Simulation summary

compound & space group & case & functional & remark & ω$_{max}$(Γ) [1/cm] & measured \\
\hline
orthorhombic ordered Mg$_{0.2}$Cd$_{0.8}$Se$_{0.2}$Te$_{0.8}$ & Imm2 & - & DFT-PBEsol & without LO-TO splitting & 264 & - \\
trigonal SnGe$_{6}$C & P3m1 & - & DFT-PBEsol & without LO-TO splitting & 585 & - \\
tetragonal Pt$_{2}$Pd$_{3}$ & I4/mmm & biaxially strained by +0.5% in the (110) plane & DFT-r2SCAN & without LO-TO splitting & 201 & - \\
hexagonal Te$_{2}$Se & P6$_{3}$mc & uniaxial [1-100] strain of +3%, laterally clamped & HSE06+D3 & without LO-TO splitting & 203 & - \\
orthorhombic ordered Mg$_{0.25}$Cd$_{0.75}$Te & Pmm2 & - & DFT-r2SCAN & without LO-TO splitting & 252 & - \\
CsRbWF6 & P3m1 & - & DFT-PBEsol & without LO-TO splitting & 594 & - \\
trigonal In$_{8}$N$_{5}$P$_{3}$ & P3m1 & - & PET-OMat-S (machine-learned potential) & without LO-TO splitting & 510 & - \\
α-WCl$_{6}$ & - & at a pressure of 4 GPa & PET-OMAD-S+D3(BJ) (machine-learned potential) & without LO-TO splitting & 428 & WCl6 (R-3) at ambient pressure: highest zone-centre phonon 409 cm⁻¹ (powder, 295 K, FT-Raman) \\
tetragonal MgRh$_{2}$NiC & P4/mmm & biaxially strained by -0.8% in the (110) plane & HISS & without LO-TO splitting & 505 & - \\
tetragonal HfTiLi & P4/nmm & - & DFT-r2SCAN & without LO-TO splitting & 327 & - \\
tetragonal Al$_{5}$N$_{4}$As & I-4m2 & - & DFT-PBEsol & without LO-TO splitting & 725 & - \\
orthorhombic HfSnO$_{4}$ & Pmn2$_{1}$ & - & DFT-PBEsol & without LO-TO splitting & 668 & - \\
tetragonal CaSc$_{2}$Ni$_{3}$ & P4/mmm & - & DFT-PBEsol & without LO-TO splitting & 265 & - \\
tetragonal AgPN$_{2}$ & I-42d & - & GAM & without LO-TO splitting & 1098 & - \\
orthorhombic PtAu & Pmma & - & DFT-r2SCAN & without LO-TO splitting & 166 & - \\
tetragonal SrPdRhGe$_{2}$ & I-4m2 & - & PET-OMat-S (machine-learned potential) & without LO-TO splitting & 209 & - \\